Simulation summary

| compound | symmetry | system | functional | remark | result | measured |
|---|---|---|---|---|---|---|
| GeTeSe | P2₁/c | - | r²SCAN+rVV10 | - | crystallographic density Dx 5.00 g/cm^3; E_hull (compound itself excluded from the hull) 27 meV atom⁻¹; cohesion energy 3.24 eV atom⁻¹ | GeTeSe (β): density = 5.2 g/cm³ (phase obtained by shock compression) |
| CsNiO2 | I-42d | - | r²SCAN+U | - | formation energy per atom -1.16 eV atom⁻¹ | - |
| In₂SrGe₆As₂ | P3̄m1 | - | r²SCAN | - | formation energy per atom -0.34 eV atom⁻¹ | - |
| PdCu4 | P42/m | - | r²SCAN | - | bulk modulus K 168 GPa | - |
| SnAg₂Sc | Pnma | - | r²SCAN | - | crystallographic density Dx 7.50 g/cm^3; E_hull (compound itself excluded from the hull) 199 meV atom⁻¹; cohesion energy 3.43 eV atom⁻¹; total density of states (TDOS) at EF 0.71 per eV per atom | - |
| Bi₂Se₃ | C2/m | - | r²SCAN+D4 | - | crystallographic density Dx 6.98 g/cm^3; E_hull (compound itself excluded from the hull) 11 meV atom⁻¹ | Bi2Se3 (tetradymite, R-3m): density = 7.51 g/cm³ |
| Ga₃InN₄ | Pmc2₁ | - | r²SCAN | - | calculated energy band gap 1.46 eV | In0.25Ga0.75N (alloy, wurtzite, P63mc): band gap = 2.71 eV (film, spectroscopic ellipsometry) |
| Al₃Ni₈Ti₅ | Pm3̄m | - | r²SCAN | - | V/N 12.8 Å3/atom | - |
| SnZn₂SiN₄ | Pna2₁ | - | r²SCAN+rVV10 | - | magnetic moment 0.00 μB per atom | - |
| HgAu₂Cs₂ | I4/mmm | start: r²SCAN | GW (G₀W₀@r²SCAN) | - | calculated energy band gap 1.75 eV | - |
| BeMn₂As₂ | P4₂/nmc | - | r²SCAN | - | calculated energy band gap 0.22 eV | - |
| TiGe₂O₆ | Pnnm | - | r²SCAN+U | - | crystallographic density Dx 5.50 g/cm^3; E_hull (compound itself excluded from the hull) 8 meV atom⁻¹ | - |
| Ag₅S₃ | P2₁/m | - | r²SCAN+rVV10 | - | V/N 19.4 Å3/atom | - |
| Nb2MnCoSi2 | P-62m | - | r²SCAN | - | V/N 14.0 Å3/atom | - |
| Nb2O3 | R-3c | (10-11) surface | r²SCAN | - | vacuum work function 3.34 eV | - |
| TaNb4Fe4P4 | I4/m | (130) surface | r²SCAN | - | vacuum work function 4.35 eV | - |
| CdHoLiP₂ | P3m1 | - | r²SCAN | 4f levels left out | calculated energy band gap 0.95 eV | - |
| Co₃Ge | Fm3̄m | double counting: fixed, bands: r2scan, kelvin: 600 | r²SCAN+DMFT at 600 K with a fixed double counting | - | spectral weight on magnetic ions normalised to the total at the poorer edge of the DMFT energy gap, assigned 0 if there is no gap or a broad band sets it 0.00 % | - |
| IrTh₂S | Cmcm | - | r²SCAN | - | formation energy per atom -1.53 eV atom⁻¹ | - |
| Zn2Ti3O8 | P63mc | - | r²SCAN | - | calculated Eg (direct) 2.79 eV | - |
| BAsO₄ | Cc | - | r²SCAN+rVV10 | - | elastic shear modulus 49 GPa; Young's modulus of elasticity 118 GPa | - |
| In₄C | P3̄ | - | r²SCAN | - | crystallographic density Dx 6.74 g/cm^3; cohesion energy 3.42 eV atom⁻¹; total density of states (TDOS) at EF 0.36 per eV per atom | - |
| BiLa₆O₁₂ | R3̄ | - | r²SCAN | - | V/N 16.6 Å3/atom | - |
| ZrYO₂N | P6₃cm | - | the RPA on formation and cohesion (on r²SCAN's orbitals) | - | atomisation energy per atom within the random phase approximation (RPA) 7.09 eV atom⁻¹ | - |